C4H4B2N20 (P-1): theory against experiment

Volume: expt.: 12.09 Å³/atom (193 K, diffraction) | calculated: r2SCAN+rVV10 11.48 Å³/atom